Crystal, Symmetry, System, Functional, Remark, Result, lab value
monoclinic BiAl2Rb2AsH2, Pm, uniaxial strain ∥ [010]: -0.8%, r2SCAN meta-GGA, -, calculated smallest direct gap 1.695 eV, -
tetragonal La2YO4Cl, P4/mmm, -, DFT (PBEsol), -, elastic constant C11 157.4 GPa; elastic constant C12 58.86 GPa; elastic constant C13 20.38 GPa; elastic constant C33 74.36 GPa; elastic constant C44 -1.28 GPa, -
rhombohedral potassium indium bromide KInBr3, R-3, -, r2SCAN meta-GGA, -, elastic constant C13 12.25 GPa; elastic constant C33 17.87 GPa; elastic constant C44 5.78 GPa; Poisson's ratio (Hill average) 0.363; longitudinal speed of sound in a polycrystal 2.508 km/s; transverse speed of sound in a polycrystal 1.162 km/s, -
cubic lanthanum cadmium sulfide La2CdS4, Fd-3m, -, SevenNet-0 (machine-learned potential), -, longitudinal speed of sound in a polycrystal 4.167 km/s; transverse speed of sound in a polycrystal 2.084 km/s; elastic Debye temperature 225.4 K, -
orthorhombic Cl, Pbca, -, rVV10, -, electron effective mass 1.35 electron masses, -
tetragonal Sc-Nb-Mn-Fe compound ScNbMnFe, P4/nmm, -, TM, -, magnetic moment 0.00 μB per atom, -
monoclinic SiMnSe4, C2/m, -, DFT (PBEsol), doubtful: it includes the strain energy of another functional's geometry, formation energy -0.43 eV per atom, -
orthorhombic BeSiN2, Pmn21, -, r2SCAN meta-GGA, -, volume 8.5 Å³ per atom, BeSiN2 (Pna21): volume = 8.36 Å³/atom (diffraction)